Computed values

Q: What does PET-OMat-S (machine-learned potential) give for RuIrNi3Al5 (space group P-1) (P-1 order with 33% unlike pairs)?
A: The volume per atom is 14 Å³ per atom.

Task: estimate the DFT (LDA) result for Se$_{4}$Te$_{3}$ (space group C2/m, monoclinic) (under 3 GPa pressure) (remark: doubtful: it relaxed to a cell whose proportions differ from the given one's by over 8%).
Answer: volume per atom 26 Å³ per atom

Task: estimate the WC result for Ge$_{7}$Se$_{6}$Te (space group C2/m, monoclinic).
Answer: volume per atom 23 Å³ per atom

Task: estimate the DFT (LDA) result for Mg2Si (space group Fm-3m).
Answer: volume per atom 20 Å³ per atom
Experimentally, it has a volume of 21.34 Å³/atom (diffraction).

Q: What does PET-MAD-S 1.6 (machine-learned potential) give for Cd4SeSPo2 (space group Aem2)?
A: The volume per atom is 32 Å³ per atom.

Task: estimate the PET-OMat-S (machine-learned potential) result for CoAg6 (space group R-3m).
Answer: volume per atom 17 Å³ per atom

Task: estimate the DFT-HSE06 result for CaAu5Si2 (space group Immm) (+0.5% uniaxial strain along [010]).
Answer: volume per atom 19 Å³ per atom

Task: estimate the DFT-PBEsol result for AsGaCl6 (space group R-3).
Answer: volume per atom 22 Å³ per atom

Task: estimate the HISS result for Co$_{6}$Si$_{5}$Ti (space group Cmmm, orthorhombic) (under 6 GPa pressure).
Answer: volume per atom 10 Å³ per atom

Q: What does r2SCAN+D3(BJ) give for C$_{20}$H$_{16}$Br$_{4}$FeS$_{8}$Se$_{8}$ (space group P-1, triclinic) (ε$_{biax}$ = -1.6% in the (010) plane)?
A: The volume per atom is 15 Å³ per atom.

Task: estimate the PET-OMat-S (machine-learned potential) result for TlZr$_{5}$ (space group P-62m, hexagonal).
Answer: volume per atom 23 Å³ per atom

Q: What does SevenNet-l3i5 (machine-learned potential) give for FePd (space group Pm-3m, cubic) (remark: not the ground state)?
A: The volume per atom is 15 Å³ per atom.

Q: What does PET-OMat-S (machine-learned potential) give for AlCo$_{8}$Fe$_{4}$Si$_{3}$ (space group Pm-3m, cubic) (ε$_{biax}$ = +1.5% in the (001) plane)?
A: The volume per atom is 11 Å³ per atom.

Q: What does AM05 give for Au$_{2}$LaLi$_{2}$ (space group I4/mmm, tetragonal) (ε$_{biax}$ = -0.8% in the (001) plane)?
A: The volume per atom is 20 Å³ per atom.

Task: estimate the EAM (force field) result for WPt2Co (space group Cmcm) (at 4 GPa).
Answer: volume per atom 14 Å³ per atom

Q: What does DFT-HSE06 give for Mg$_{2}$MnN$_{4}$P (space group Fmm2, orthorhombic)?
A: The volume per atom is 11 Å³ per atom.

Task: estimate the DFT-PBEsol result for YCrFeCoC (space group Pmmm) (-4.5% biaxial strain in the (001) plane).
Answer: volume per atom 11 Å³ per atom

Task: estimate the DFT-HSE06 result for CsAlAsH (space group P3m1) (+0.8% biaxial strain in the (0001) plane).
Answer: volume per atom 25 Å³ per atom

Task: estimate the WC result for Ca2CdSn (space group Fm-3m).
Answer: volume per atom 27 Å³ per atom

Task: estimate the DFT-HSE06 result for Cl$_{4}$Cu$_{2}$Zn (space group I-42m, tetragonal).
Answer: volume per atom 23 Å³ per atom

Task: estimate the DFT-PBEsol result for Nb$_{3}$Pd$_{2}$Ti$_{3}$ (space group R32, rhombohedral).
Answer: volume per atom 16 Å³ per atom

Q: What does r2SCAN+D3(BJ) give for BiS$_{2}$Sb$_{3}$Se$_{2}$Te$_{2}$ (space group Pm, monoclinic) (uniaxial strain ε = -1.2% along [100])?
A: The volume per atom is 29 Å³ per atom.

Q: What does DFT-r2SCAN give for Ag$_{5}$Mo$_{2}$Rh (space group Amm2, orthorhombic)?
A: The volume per atom is 16 Å³ per atom.

Q: What does DFT-HSE06 give for chalcopyrite CuGaSe$_{2}$ (space group I-42d, tetragonal) (ε$_{biax}$ = -0.8% in the (110) plane)?
A: The volume per atom is 22 Å³ per atom.
When unstrained CuGaSe2 (I-42d) is measured, the volume is 21.76 Å³/atom (293 K, diffraction).